DFT results

compound; symmetry; method; mean atomic volume [Å3/atom]; lab value
LuTl3; Pm-3m; r2SCAN; 25.8; volume 24.94 Å³/atom (diffraction)
SiP3OF2; P1; r2SCAN+rVV10; 19.4; -
K6CdTe4; P6_3mc; r2SCAN; 40.6; -
Hf2IrSi2; P4/mbm; PBEsol; 15.9; -
RaSrSb; P4/nmm; r2SCAN+rVV10; 42.1; -
Zr3Nb2AlSn3; P6_3/mcm; r2SCAN; 20.2; -
LaBN; C2/m; r2SCAN; 14.9; -
KZn4Sb3O12; R3; r2SCAN; 12.5; volume 12.44 Å³/atom (293 K, diffraction)
ZnTe; P6_422; r2SCAN+rVV10; 25.5; ZnTe (F-43m): volume 28.08 Å³/atom (diffraction)
NaH2Se(SeH); P2_1; r2SCAN; 19.8; -
antifluorite K2O; -; r2SCAN; 21.5; volume 22.22 Å³/atom (diffraction)
TaNS; Pmmn; r2SCAN; 18.0; -
Sb4Te2Se; R-3m; r2SCAN+rVV10; 31.1; -
NaNbBr2Cl6; P-1; optB86b-vdW; 28.6; -
SiI2; P-3m1; r2SCAN+D4; 34.7; -
Na3MgPd2Cd4; P4/mbm; r2SCAN; 21.9; -